formula & symmetry & method & average volume per atom [Å³ per atom] & lab value \\
\hline
CdZn2O3 & P3m1 & AM05+U & 12.4 & - \\
In2GaBP4 & Pmm2 & DFT (PBEsol) & 20.0 & - \\
ε-InSe & P-6m2 & r2SCAN+D3(BJ) & 29.6 & - \\
BaAg2As2 & I4/mmm & PBEsol+D3(BJ) & 21.6 & volume 23.02 Å³/atom (295 K, diffraction) \\
ScAsSSe3 & P1 & TM & 25.3 & - \\
SiGe3S4Se4 & Imm2 & rVV10 & 25.8 & - \\
L12 VIr3 & - & DFT-LDA & 13.4 & volume 13.85 Å³/atom (diffraction) \\
Sc2Ge & P-3m1 & HSE06+D3(BJ) & 24.2 & - \\